[PBE] titanium dioxide-B, uniaxial strain ∥ [001]: +1.2%: cell parameter a = 12.26 Å, b = 3.751 Å, c lattice constant = 6.705 Å, ρ_calc = 3.607 g/cm3, average nearest-neighbour interatomic distance = 1.864 Å, d_min(Ti–first shell) = 1.780 Å; vs measured: TiO2 (C2/m): a = 12.197, b = 3.754, c = 6.535 Å (on the paper's own axes); unstrained TiO2 (TiO2(B), monoclinic, C2/m): density = 3.73 g/cm³
[MACE-MPA-0 (machine-learned potential)] Mn3Fe3GaGe in P4mm, +2.25% biaxial strain in the (001) plane: atomic volume = 12.5 Å³ per atom